Within r2SCAN, CoThSi3 (I4mm) is found to have a V/N of 16.3 Å^3/atom.
Ni5Cr2O8 (P-1) was studied in r²SCAN+U, where its V/N equals 9.6 Å^3/atom.
Zr2RhTe6 (C2/m) was studied in r2SCAN, where its V/N equals 30.9 Å^3/atom.
Hf7Nb42Ge23 (Pm) was studied in r2SCAN, where its V/N equals 17.5 Å^3/atom.
Within HSE06, orthorhombic strontium plumbate is found to have a V/N of 14.6 Å^3/atom. In the lab, it shows a volume of 14.54 Å³/atom (diffraction).
Within r²SCAN+U+rVV10, Co3H4P2O8 (R-3m) is found to have a V/N of 10.7 Å^3/atom.
Within r²SCAN+D4, GaSi4Te (R3m) is found to have a V/N of 23.2 Å^3/atom.
Within r2SCAN, ordered Hf0.5ZrTi0.5Fe3Al (P3m1) is found to have a V/N of 14.8 Å^3/atom.
MoNbN3 (Cmcm) was studied in r2SCAN, where its V/N equals 11.3 Å^3/atom.
Ni2CuGeTe8 (P-3m1) was studied in r²SCAN+rVV10, where its V/N equals 23.8 Å^3/atom.
NbAlO3 (P2_1) was studied in r2SCAN, where its V/N equals 10.8 Å^3/atom.
Zr2Sc3RbN6 (P-3m1) was studied in r2SCAN, where its V/N equals 13.1 Å^3/atom.
Within r²SCAN+rVV10, YBa2O3 (P-3m1) is found to have a V/N of 17.8 Å^3/atom.
Mn2Ir3Ge2 (I4/mmm) was studied in r2SCAN, where its V/N equals 15.0 Å^3/atom.
CdCu22Eu6 (Fm-3m) was studied in r2SCAN, where its V/N equals 16.3 Å^3/atom.
Within r2SCAN, Rh4CsGeSiAs (P4/nmm) is found to have a V/N of 20.6 Å^3/atom.
Within r2SCAN, TaS2Cl2 (P-1) is found to have a V/N of 23.3 Å^3/atom.
Within r2SCAN, Li4SrAl2N4 (P21/c) is found to have a V/N of 10.6 Å^3/atom.
Within r2SCAN, Ir6K3Ge5Si (Imm2) is found to have a V/N of 19.7 Å^3/atom.
Within HSE06, Ag2BiBrClF3 (P-1) is found to have a V/N of 24.9 Å^3/atom.
Within r²SCAN+rVV10, Sr2Cu2MgTiS6 (P21/c) is found to have a V/N of 19.1 Å^3/atom.
Ni9Rh3SnSb8Te7 (P3m1) was studied in r2SCAN, where its V/N equals 20.9 Å^3/atom.
La3GdNi4 (P3m1) was studied in r2SCAN, where its V/N equals 25.3 Å^3/atom.
Within r2SCAN, PbTl2Cs2 (C2/c) is found to have a V/N of 45.8 Å^3/atom.
AlZnPSe (P3m1) was studied in r²SCAN+rVV10, where its V/N equals 21.3 Å^3/atom.
calcium cyanamide (R-3m) was studied in r²SCAN+rVV10, where its V/N equals 14.3 Å^3/atom. In experiments on it, the volume is 14.54 Å³/atom (diffraction).
Within r2SCAN, Al3Co9Ti4 (P4/mmm) is found to have a V/N of 12.2 Å^3/atom.
Zr2HfGe3Sb2Te (P4/nmm) was studied in r²SCAN+rVV10, where its V/N equals 21.0 Å^3/atom.
In4CdP4S (R3m) was studied in HSE06+D3, where its V/N equals 24.7 Å^3/atom.
Within r2SCAN, zinc uranate (P2_1/c) is found to have a V/N of 13.1 Å^3/atom.
Within HSE06, LaAc3O4Te2 (C2/m) is found to have a V/N of 24.0 Å^3/atom.
Within r²SCAN+rVV10, ScYSe3 (Fddd) is found to have a V/N of 26.0 Å^3/atom.